Computed values

At the DFT (PBE) level, orthorhombic Ge2Sn2S2TeSe (space group #25) shows an average volume per atom of 25.9 Å^3/atom. According to SevenNet-l3i5+D3(BJ) (machine-learned potential), rhombohedral NaLiSbNbO6 (space group #146) has an average volume per atom of 11.3 Å^3/atom. At the DFT (PBE) level, Cr3Si-type Nb3Sb (-0.8% uniaxial strain along [001]) shows an average volume per atom of 18.4 Å^3/atom. In the lab, unstrained Nb3Sb (Pm-3n) shows a volume of 18.24 Å³/atom (diffraction). At the SevenNet-0 (machine-learned potential) level, SrRu2SnO6 (space group P4/mmm) (at 8 GPa) shows an average volume per atom of 12.0 Å^3/atom. According to rigid-ion Morse (force field), orthorhombic GeSi3O8 (space group #42) has an average volume per atom of 18.6 Å^3/atom. At the PET-OMAD-S+D3(BJ) (machine-learned potential) level, rhombohedral InGa3AlSb5 (space group #160) shows an average volume per atom of 28.8 Å^3/atom. At the PET-OMat-S (machine-learned potential) level, cubic K2PtBr6 (space group #225) shows an average volume per atom of 32.8 Å^3/atom. Measurements on it find a volume of 30.80 Å³/atom (diffraction). At the DFT (PBE) level, trigonal NbMo3C2N2 (space group #156) (+2.4% biaxial strain in the (0001) plane) shows an average volume per atom of 10.9 Å^3/atom.